Fe3B in Pnma, +1.5% uniaxial strain along [001]
functional: r2SCAN meta-GGA
magnetization M: 1.71 μ_B/atom

V2Cu3 in #139
functional: r2SCAN meta-GGA
enthalpy of formation: 0.10 eV/atom

SnSe (tin monoselenide) in #11, -1% axial strain in the [100] direction
functional: HSE06 hybrid DFT
calculated smallest direct gap: 0.968 eV
experiment: unstrained SnSe (orthorhombic layered Pmcn, Pnma): smallest direct gap = 1.05 eV (300 K, polarised white-light reflection/transmission)

C6H6Se6 in #14, using the C6H6S6 cell parameters
functional: PBEsol+D3
remark: doubtful
electron band mass: 1.18 m_e

CaHf2Pt3 in #123
functional: N12
average volume per atom: 19.3 Å3/atom

W2SeTe3 in Pm, +1.5% biaxial strain in the (001) plane
functional: HSE06+D3(BJ)
density of states within about 0.2 eV of the Fermi energy: 0.110 states/eV per atom

RbAg2AuS2 in C2/m, C2/m order with 33% unlike pairs
functional: r2SCAN meta-GGA
electron band mass: 0.40 m_e

C24H16 in #4, at p = 4 GPa
functional: non-SCC DFTB+LJ (tight binding)
hole effective mass (harmonic mean over directions): 6.842 m_e

Ba2Mg4CoPt in #6
functional: HSEsol
calculated bandgap: 0.00 eV

W2V2STe7 in #156
functional: rev-vdW-DF2
average volume per atom: 24.2 Å3/atom

InCo2AsP in #42, using the MgCo2AsP cell parameters
functional: HISS
density of states within about 0.2 eV of the Fermi energy: 0.456 states/eV per atom

Mn2Pd5Co in #156
functional: SevenNet-l3i5 (machine-learned potential)
remark: without LO-TO splitting
ω_max(Γ): 326 cm^-1